DFT results

Ba4Bi2O (I4mm, No. 107), (100) surface plane, 5.2 Å film; DFT-r2SCAN; electron affinity χ: 1.4 eV
K2TiBr4I2 (C2/m), (001) surface, 6.2 Å film; HSE12; electron affinity χ: 4.1 eV
Ge2STe (Pmc21), sheet, 1 layer; r2SCAN+rVV10 (remark: doubtful); electron affinity χ: 3.4 eV
Rb2N3I (P4/mbm, No. 127), (100) surface plane, 9.3 Å film; DFT-PBEsol; electron affinity χ: 1.4 eV
PbBrI (Pnma), (110) surface, 10.0 Å film; DFT-HSE06; electron affinity χ: 3.2 eV
SnGe2 (I-4m2, No. 119), (100) surface plane, 6.3 Å film, hydrogen-capped; DFT-r2SCAN; electron affinity χ: 3.6 eV
NaPSe3 (C2/m, No. 12), (010) surface plane, 15.3 Å film; DFT-r2SCAN; electron affinity χ: 3.3 eV
LaPTe (Pnma, No. 62), (010) surface plane, 8.0 Å film; DFT-r2SCAN; electron affinity χ: 4.3 eV
ordered Mg0.4Cd0.6Se0.4Te0.6 (Imm2, No. 44), (100) surface plane, 6.7 Å film; r2SCAN+rVV10 (remark: doubtful: the cells may differ in a second way, such as a distortion that only some of them made, so their differences needn't come from the stated change); electron affinity χ: 3.7 eV
Cd3S2Se (P63mc, No. 186), (10-10) surface plane, 7.3 Å film; HLE16; electron affinity χ: 4.7 eV
MoTe2 (P-6m2), sheet, 4 layers; r2SCAN+rVV10; electron affinity χ: 3.9 eV; vs observed: MoTe2 (P63/mmc): electron affinity = 4.14 eV (film, 5.6 nm, UPS valence edge combined with the Tauc gap)
Ag2GaBS4 (I-4, No. 82), (100) surface plane, 11.0 Å film; DFT-r2SCAN; electron affinity χ: 4.4 eV
double perovskite Ca2NiWO6, (010) surface plane, 8.3 Å film; DFT-HSE06; electron affinity χ: 3.2 eV
InGa3Se3S, sheet; DFT-HSE06; electron affinity χ: 3.8 eV
Al3PAs2 (Imm2, No. 44), (010) surface plane, 17.9 Å film; DFT (LDA); electron affinity χ: 4.6 eV
double perovskite Ca2ScSbO6, (010) surface plane, 11.3 Å film; DFT (LDA); electron affinity χ: 4.0 eV
KAuS3 (C2/c, No. 15), (001) surface plane, 3.4 Å film; r2SCAN+D3(BJ)-ATM; electron affinity χ: 2.7 eV
InAs (P42/mnm, No. 136), (001) surface plane, 10.8 Å film; DFT-PBEsol; electron affinity χ: 4.6 eV; vs observed: InAs (F-43m): electron affinity = 4.9 eV
LiZnCl3, neutral vacancy on the chlorine sublattice (V_Cl) (2-fold site) in a sheet, 40-atom cell; DFT-PBEsol; electron affinity χ: 5.1 eV
Ca2NBr (R-3m, No. 166), (11-20) surface plane, 7.3 Å film; DFT (LDA); electron affinity χ: 2.2 eV
ramsdellite TiO2, (100) surface plane, 14.1 Å film; MS2; electron affinity χ: 5.1 eV; vs observed: TiO2 (phase not stated): electron affinity = 4 eV
Ti2Te3 (C2/m, No. 12), (001) surface plane, 17.3 Å film; DFT-HSE06; electron affinity χ: 4.2 eV
Cu2SiSe3 (Imm2, No. 44), (010) surface plane, 11.5 Å film; DFT-r2SCAN; electron affinity χ: 4.4 eV
Cs2GeBr6 (Fm-3m, No. 225), (110) surface plane, 15.1 Å film; BLYP+D3(BJ); electron affinity χ: 4.9 eV
YNbO4 (P2/c, No. 13), (010) surface plane, 16.2 Å film; BEEF-vdW; electron affinity χ: 4.1 eV
ZrS2I2, arsenic atom occupying a sulfur lattice site (As_S) (site 2 of 2) in a sheet, 1 in 12; r2SCAN+rVV10; electron affinity χ: 5.1 eV
KPb2C2O6F (P63/mmc, No. 194), 2D form, 2 layers; TASK; electron affinity χ: 0.8 eV
Sr2MgBi2 (Cmc21), (110) surface, 18.8 Å film; HISS; electron affinity χ: 2.3 eV
ordered Mg0.2Zn0.8S0.6Te0.4 (R3m, No. 160), (11-20) surface plane, 4.0 Å film; DFT-PBEsol; electron affinity χ: 3.1 eV
PtTe2 (P63mc, No. 186), 2D form, 1 layer; HISS+SOC; electron affinity χ: 4.0 eV
Ag2CdGeSe2Te2 (Fmm2, No. 42), (110) surface plane, 9.2 Å film; DFT-r2SCAN; electron affinity χ: 4.1 eV
InAl2P2Sb (P3m1, No. 156), (11-20) surface plane, 6.1 Å film; DFT-PBEsol; electron affinity χ: 4.9 eV